SevenNet-l3i5+D3(BJ) (machine-learned potential) predicts that CdGeCl6 (R3, #146) has a formation energy from the elements of -1.0 eV/atom. DFT-PBEsol gives a neutral N vacancy (site 3 of 6) in InAl5N6 (P3m1, #156) (48-atom cell, μi = μi(pure element)) a formation energy of 5.3 eV. DFT-PBEsol gives a (001)-oriented surface of Zn2Te3O8 (C2/c, #15) (film 11.5 angstroms in thickness) a mean nearest-neighbour (NN) spacing of 1.914 angstrom, a separation of the film's two opposite outermost atomic planes of 10.81 angstrom and a shortest nearest-neighbor distance of 1.856 angstrom. HSE06@PBE predicts that a (11-20)-oriented surface of GaAlN2 (P3m1, #156) (film 7.9 angstroms in thickness) has a computed minimum direct band gap of 3.284 eV. HSE06@PBE predicts that InTe (R3m, #160) has a computed VBM–CBM gap of 0.7 eV. Experiment gives InTe (I4/mcm) a band gap of 0.22 eV (polycrystal, optical absorption). PBE+D3(BJ) gives Zr2Mo2S7Br (Cm) (far pair) an E_int of the pair (< 0 for attraction) of 1.178 eV. DFT-PBE predicts that MoW3O12 (Im-3m, #229) has a mass per unit volume of 6.232 g/cc, a mean nearest-neighbour (NN) spacing of 1.911 angstrom, a unit cell dimension a of 7.648 angstrom, a mean nearest-neighbour (NN) distance of tungsten for a coordination number of 6 of 1.913 angstrom and a mean nearest-neighbour (NN) distance of molybdenum for a coordination number of 6 of 1.910 angstrom. DFT-PBE gives a (010)-oriented surface of LiSbSe2 (Cm, #8) (film 5.6 angstroms in thickness) a valence band maximum below the vacuum level of 4.8 eV. DFT-PBE predicts that a (001)-oriented surface of rock-salt ScSe (film 10.9 angstroms in thickness) has a WF of 3.3 eV. DFT-PBE predicts that the (001) surface of B20 PtAl (P213) (4.9 Å film) has a WF of 4.7 eV. PET-MAD-S 1.6 (machine-learned potential) predicts that a (11-20)-oriented surface of Pb4S3Se (R-3m, #166) (film 6.3 angstroms in thickness) has a surface energy per unit area of 0.6 J m⁻². DFT-PBEsol predicts that a (010)-oriented surface of Ta3Nb (Cmmm, #65) (film 9.4 angstroms in thickness) (remark: doubtful: it includes the strain energy of another functional's geometry) has a surface energy per unit area of 2.5 J m⁻². DFT-PBEsol predicts that a neutral Zr-on-Hf antisite in HfZrCO (R3m, #160) (28-site supercell) has a D(E) averaged from about 0.4 eV below to about 0.4 eV above EF of 0.291 states/eV per atom. revPBE predicts that Al replacing Sn in Cd6SnSb (P4/mmm, #123) (site fraction 1/4) (remark: doubtful: it includes the strain energy of another functional's geometry) has a substitution energy E_sub of 0.4 eV. DFT-PBEsol predicts that a (100)-oriented surface of Si3C2Ge (I-4m2, #119) (film 4.9 angstroms in thickness) has a mean nearest-neighbour (NN) spacing of 1.954 angstrom, a separation of the film's two opposite outermost atomic planes of 4.653 angstrom and a shortest nearest-neighbor distance of 1.826 angstrom. MACE-MPA-0 (machine-learned potential) gives HfSnGeSi3N8 (Pm, #6) a formation energy from the elements of -0.7 eV/atom. MACE-MPA-0+D3(BJ) (machine-learned potential) predicts that a sheet of Hf4ZrSe10 (C2/m, #12) (layer number N = 1) has a cleaving energy of 0.4 J m⁻². rev-vdW-DF2 predicts that a (11-20)-oriented surface of TiTaC2 (R-3m, #166) (film 9.3 angstroms in thickness) has a D(E) averaged from about 0.2 eV below to about 0.2 eV above EF of 0.379 states/eV per atom. SevenNet-0+D3(BJ) (machine-learned potential) gives Sn2GeSe6 (P-31m, #162) a bulk elastic modulus of 22 GPa. DFT-r2SCAN gives Zr replacing Ti in NaTiO2 (R3m, #160) (site fraction 1/7) a substitution energy E_sub of -0.1 eV. DFT-PBEsol gives YGaO3 (R32, #155) an electron band mass of 0.36 mₑ. DFT-r2SCAN predicts that Sb substituting for Sn in Sn3SiGe4 (P-43m) (1 in 12) has a unit cell dimension a of 5.997 angstrom, an average bond length at the dopant site (4 nearest neighbors) of 2.681 angstrom and a relative change in volume per atom of 0.923 %. PET-OMAD-S (machine-learned potential) predicts that HgS (P63mc, #186) has a volume per atom of 25 A^3/atom. In the lab, HgS (F-43m) shows a volume of 25.05 Å³/atom (diffraction). HSEsol predicts that the (110) surface of zinc-blende InP (F-43m) (12.6 Å film) has a computed VBM–CBM gap of 1.7 eV. Measurements on bulk InP (sphalerite, F-43m) find a band gap of 1.3 eV.